First-principles data

r2SCAN gives Li2LaAlO4 [I-42m] (+0.8% biaxial strain in the (110) plane) a cell volume per atom of 11.3 Å^3/atom.
r2SCAN gives tetragonal CoRh3Sn8 [P422, no. 89] a cell volume per atom of 19.3 Å^3/atom.
LDA predicts that TiIr [Pm-3m] (remark: doubtful) has a ⟨vF⟩ of 2.990 10⁵ m/s.
LDA gives hexagonal Ti3In3Al2 [P-62m, no. 189] a theoretical bandgap energy of 0.00 eV.
HSE06 gives SrNiF6 [R-3m] (at 8 GPa) a cell volume per atom of 11.2 Å^3/atom. As measured, SrNiF6 (R-3m) at ambient pressure has a volume of 12.02 Å³/atom (diffraction).
PBEsol gives orthorhombic CsInBr3 [Imm2, no. 44] (under biaxial strain of -4.5% in the (001) plane, other dimensions fixed) (remark: without LO-TO splitting) a highest phonon wavenumber at q = 0 (without LO–TO splitting) of 234 1/cm.
GFN1-xTB (tight binding) predicts that cubic Pd7Al [Fm-3m, no. 225] has a cell volume per atom of 15.4 Å^3/atom.
r2SCAN gives orthorhombic TiWPtAl3 [Amm2, no. 38] (-1% axial strain in the [010] direction) an a-axis length of 4.209 Å, a cell parameter along the b axis of 3.602 Å, a c of 11.88 Å, a ρ_calc of 9.365 g/cm³, an average distance from each atom to its closest neighbor of 2.625 Å and a shortest W–X distance (X in the first shell) of 2.612 Å.
PBEsol gives Cs2TlVSe4 [I-42m] (at 1 GPa) (remark: without LO-TO splitting) a highest phonon wavenumber at q = 0 (without LO–TO splitting) of 385 1/cm.
SevenNet-l3i5 (machine-learned potential) gives orthorhombic ZnLuNO [Pmma, no. 51] a ΔEf of -1.68 eV atom⁻¹.
PBEsol+D3(BJ) predicts that cubic GeF4 [I-43m, no. 217] (under 2 GPa) has a cell volume per atom of 13.5 Å^3/atom. In the lab, GeF4 (I-43m) at ambient pressure shows a volume of 16.50 Å³/atom (diffraction).
SOGGA gives ZnAgCu [I4mm] (remark: doubtful) a ⟨vF⟩ of 12.08 10⁵ m/s.
PBEsol predicts that trigonal RbLi2ScAs2 [P-3m1, no. 164] has a hole effective mass mh* harmonically averaged over directions of 0.416 m_0, a Hill shear modulus of 24.31 GPa, an E_VRH of 59.49 GPa, a C11 of 86.61 GPa and a C12 of 16.64 GPa.
PBEsol gives N2Te3O2 [C2/c] (remark: doubtful) a density of states N(E) averaged over approximately EF ± 0.4 eV of 0.206 states/eV per atom.
r2SCAN gives monoclinic RhPtCu2Te8 [C2/m, no. 12] a theoretical bandgap energy of 0.00 eV.
HSE06 gives tetragonal Ti4PtPd [P4/mmm, no. 123] a density of states N(E) averaged over approximately EF ± 0.2 eV of 0.460 states/eV per atom.